{"formula": "BaBAsO₅", "sg": "No. 152", "xc": "HSE06", "calculated min. direct gap [eV]": 5.82}
{"formula": "wurtzite-derived Mg₂SbN₃", "sg": "No. 36", "xc": "r²SCAN+rVV10", "volume [Å³/atom]": 13.4}
{"formula": "Sr₃Al₂As₄", "sg": "No. 15", "xc": "r²SCAN", "volume [Å³/atom]": 27.0}
{"formula": "Na₇Cd₅(201̄) surface", "sg": "No. 12", "xc": "r²SCAN+rVV10", "workfunction [eV]": 2.61}
{"formula": "LiY₃Ga", "sg": "No. 63", "xc": "r²SCAN", "ρ [g/cc]": 3.91, "cohesion energy [eV/atom]": 3.44}
{"formula": "Ni₂Mn₃O₈", "sg": "No. 166", "xc": "r²SCAN+U", "total magnetic moment per atom [μB/atom]": 0.69}
{"formula": "rhombohedral perovskite LaCoO₃", "xc": "r²SCAN+U", "volume [Å³/atom]": 11.2, "experiment": "LaCoO3 (Pm-3m): volume 11.15 Å³/atom (diffraction)"}
{"formula": "FeSiB(112̄) surface", "sg": "No. 12", "xc": "r²SCAN", "workfunction [eV]": 4.80}
{"formula": "Mg₂AgAlPo₄", "sg": "No. 121", "xc": "r²SCAN", "maximum directional lattice thermal conductivity at room temperature from the Boltzmann transport equation with r2SCAN [W/mK]": 1.49}
{"formula": "NaSb(001) surface", "sg": "No. 14", "xc": "r²SCAN", "surface formation energy [J/m²]": 0.23}
{"formula": "CuCd₂InS₄", "sg": "No. 121", "xc": "Boltzmann equation in the hybrid HSE06", "off-diagonal share of the lattice thermal conductivity at room temperature in an HSE06 BTE calculation [%]": 1.86, "max-to-min anisotropy ratio of the phonon thermal conductivity at room temperature from HSE06 BTE calculations": 1.09, "smallest principal value of the HSE06 BTE lattice thermal conductivity tensor at room temperature [W/mK]": 7.63, "mean relative phonon linewidth at room temperature (BTE, HSE06) [%]": 2.16, "HSE06 lattice thermal conductivity κ_lat at room temperature, averaged over x, y and z [W/mK]": 7.87}
{"formula": "Cd₃Te₂S", "sg": "No. 156", "xc": "r²SCAN", "total magnetic moment per atom [μB/atom]": 0.00}